Simulation summary

CaAgP (P63/mmc) was studied in DFT-PBEsol (remark: without LO-TO splitting), where its top zone-centre optical mode equals 274 cm^-1. ordered HfPtSe$_{3.5}$Te$_{0.5}$ (P3m1) was studied in r²SCAN+rVV10 (remark: without LO-TO splitting), where its top zone-centre optical mode equals 231 cm^-1. In$_4$NPAs$_2$ (R3m) was studied in DFT-HSE06, where its calculated bandgap equals 0.00 eV. Within DFT-PBEsol, ZnSiO3 (Amm2) is found to have a θ$_D$ from elastic constants of 493.8 K. Mo$_{10}$TiTa (P$\bar{1}$) was studied in PET-MAD-S 1.6 (machine-learned potential), where its incompressibility equals 184 GPa. Within DFT-HSE06, ordered BeCd$_2$Se$_{0.5}$Te$_{2.5}$ (P3m1) is found to have a calculated E$_g$ (direct) of 1.491 eV. Within DFT-HSE06, zinc zirconate (R$\bar{3}$) (remark: doubtful: it includes the strain energy of another functional's geometry) is found to have a ΔE$_f$ of -2.69 eV atom⁻¹. Within PET-OMat-S (machine-learned potential), AuV$_2$ (C2/m) (-1.6% [001] uniaxial strain) (remark: without LO-TO splitting) is found to have a top zone-centre optical mode of 282 cm^-1. Within DFT-r2SCAN, AlGa$_2$MgCa (I$\bar{4}$m2) is found to have a phonon resistivity ρ$_{ph}$ perpendicular to c at T = 300 K of 9.479 μΩ cm, a c-axis electron-phonon resistivity at 300 K of 20.50 μΩ cm, a λ$_e$-ph of 0.225 and a mean free path of electrons at 300 K of 19.07 nm. Au4Cu3 (I4/mmm) was studied in DFT-HSE06, where its ΔE$_f$ equals -0.05 eV atom⁻¹. Within r²SCAN+D3(BJ), ZnAt$_2$ (P4$_2$/nmc) is found to have a cell volume per atom of 39.2 A^3/atom. Within PBEsol+D3(BJ), BAl3N3P (Amm2) (remark: doubtful: it includes the strain energy of another functional's geometry) is found to have a ΔE$_f$ of -1.03 eV atom⁻¹. Within DFT-r2SCAN, Cs$_2$SeI$_4$ (I4/mmm) (remark: without LO-TO splitting) is found to have a top zone-centre optical mode of 138 cm^-1. Mo3WO12 (Cm) (at 6 GPa) was studied in DFT-r2SCAN, where its longest Mo–neighbour distance in the first coordination sphere equals 1.784 angstrom and its relative volume change equals -4.030 %. Within DFT-r2SCAN, FeTi$_4$ (I4/m) (biaxial ε$_∥$ = -0.8%, (001) plane) is found to have a cell volume per atom of 15.2 A^3/atom. Within LAK, dicobalt carbide (Pnnm) (biaxial ε$_∥$ = -0.75%, (001) plane) is found to have a cell volume per atom of 9.1 A^3/atom. Experimentally, unstrained Co2C (Pnnm) has a volume of 9.38 Å³/atom (diffraction). GaAuCa$_2$ (Fm$\bar{3}$m) was studied in PBEsol+D3, where its D(E) averaged from about 0.2 eV below to about 0.2 eV above E$_F$ equals 0.523 states/eV per atom and its average Fermi velocity equals 7.909 10⁵ m/s. SnTiS$_4$ (P$\bar{3}$m1) (biaxial ε$_∥$ = +1.5%, (0001) plane) was studied in rev-vdW-DF2, where its cell volume per atom equals 21.5 A^3/atom. La2Se2S (R-3m) was studied in HSE06+D3(BJ), where its cell volume per atom equals 29.9 A^3/atom. Within DFT-PBEsol, AlAgMg$_2$S$_4$ (I$\bar{4}$2m) is found to have a total (electronic + ionic) dielectric constant of 7.4. Within DFT-HSE06, BaSbO$_3$ (R$\bar{3}$) is found to have a calculated E$_g$ (direct) of 2.833 eV. As measured, BaSbO3 (breathing-distorted cubic perovskite, Fm-3m) has a smallest direct gap of 2.54 eV (powder, 300 K, diffuse reflectance spectroscopy). ordered AlP$_{0.125}$As$_{0.375}$Sb$_{0.5}$ (R3m) was studied in DFT-r2SCAN (remark: without LO-TO splitting), where its top zone-centre optical mode equals 433 cm^-1. Within r²SCAN+D3(BJ), Zr$_2$TaS$_5$Se (P3m1) is found to have an incompressibility of 44 GPa. Within r²SCAN+rVV10+SOC, AgCuBa (Amm2) is found to have a D(E) averaged from about 0.4 eV below to about 0.4 eV above E$_F$ of 0.431 states/eV per atom. BeCN$_2$ (I$\bar{4}$2d) (P = 12 GPa) was studied in DFT-r2SCAN (remark: without LO-TO splitting), where its top zone-centre optical mode equals 2258 cm^-1. Al$_3$RhLa$_3$Ge$_2$ (P$\bar{6}$2m) was studied in HISS+SOC, where its D(E) averaged from about 0.2 eV below to about 0.2 eV above E$_F$ equals 0.213 states/eV per atom. Within PET-OMAD-S (machine-learned potential), Li5NCl2 (Immm) is found to have a ΔE$_f$ of -1.15 eV atom⁻¹. ZnBa (R$\bar{3}$m) was studied in DFT-r2SCAN, where its ρ$_{0λ}$ along c equals 57.87 10⁻¹⁶ Ω m² and its relative energy E$_{rel}$ vs. the CsCl-type polymorph equals -40.45 meV per atom. Al$_4$NPAs$_2$ (P$\bar{4}$m2) was studied in GFN1-xTB (tight binding) (remark: without LO-TO splitting), where its top zone-centre optical mode equals 436 cm^-1. ordered Ti$_{0.5}$Hf$_{0.5}$Si (Pmc2$_1$) was studied in PET-OMat-S (machine-learned potential), where its ΔE$_f$ equals -0.77 eV atom⁻¹. Within rev-vdW-DF2, PbCd3Se2Te2 (Cm) is found to have a m$_h$* (harmonic average over directions) of 0.580 m₀. AlCo$_2$Si$_2$ (P$\bar{3}$m1) was studied in PET-OMat-S (machine-learned potential), where its cell volume per atom equals 12.5 A^3/atom.